Calculated properties

Crystal	Symmetry	Method	Formation energy [eV/atom]	lab value
LiNd$_2$S$_3$	Immm	DFT (r2SCAN)	-2.14	-
Ga$_4$SiSb$_2$Te	I$\bar{4}$2m	r2SCAN+rVV10	-0.19	-
BaMgO$_2$	P3$_1$21	B3LYP	-2.87	-
ScGa$_2$S$_4$	R$\bar{3}$m	r2SCAN+rVV10	-1.20	-
ordered AgGaSe$_{0.5}$S$_{1.5}$	C2	DFT (r2SCAN)	-0.61	-
MgNiF$_6$	R$\bar{3}$	DFT (r2SCAN)	-2.50	-
HoB	Cmcm	optB86b-vdW	-0.44	-
ordered Mg$_{0.2}$Zn$_{0.8}$O	P3m1	r2SCANh	-1.91	-
Mo$_2$GaC MAX phase	P6$_3$/mmc	DFT (r2SCAN)	-0.13	-
Ca$_2$MnTaO$_6$	P2$_1$/m	DFT (r2SCAN)	-3.03	-
ordered Hg$_{0.8}$Zn$_{0.2}$S	R3m	r2SCAN+rVV10	-0.33	-
SrLaZn$_{10}$	Pmmm	DFT (r2SCAN)	-0.29	-
lepidocrocite (iron(III) oxyhydroxide)	Cmcm	r2SCAN+U	-1.43	formation enthalpy -549.6 kJ/mol, or -1.424 eV/atom (powder, 298.15 K, acid-solution calorimetry)
PbSiTeO$_6$	P312	hybrid DFT (HSE06)	-1.64	-
GdI2Br	C2/m	DFT (r2SCAN)	-1.79	-
NdAu6Si2	P4/mmm	DFT (r2SCAN)	-0.39	-
CdGa$_4$As$_4$S	R3m	DFT (r2SCAN)	-0.52	-
EuDyCuS$_3$	Pnma	r2SCAN+rVV10	-1.97	-
Ho3VO6	R-3	DFT (r2SCAN)	-3.62	-
ScW2Al4	I4/mmm	DFT (r2SCAN)	-0.30	-
alpha-quartz BeF2	P3121	DFT (r2SCAN)	-3.50	formation enthalpy -1026.8 kJ/mol (quartz type, 298 K)
inverse Heusler Fe$_2$CoGe	-	DFT (r2SCAN)	-0.10	-
NaGeSbTe$_3$	P3m1	r2SCAN+rVV10	-0.36	-
Ba$_8$In$_8$O$_{19}$	Cm	DFT (r2SCAN)	-2.28	-
La$_3$SnO	Pm$\bar{3}$m	DFT (r2SCAN)	-1.68	-
Mg$_3$Sn$_2$O$_7$	Cmc2$_1$	r2SCANh	-2.36	-
In2TeO6	P321	r2SCANh	-1.58	-
Sr$_3$SbBO$_3$	P6$_3$/mmc	r2SCAN+rVV10	-2.62	-
caesium ozonide	P2$_1$/c	hybrid DFT (HSE06)	-0.56	-
BaY$_2$CoO$_5$	Immm	r2SCAN+U	-3.14	-
YTiSbO$_6$	P312	r2SCANh	-2.86	-
ordered Mg$_{0.25}$Zn$_{0.75}$O	Pmn2$_1$	r2SCAN+rVV10	-1.98	-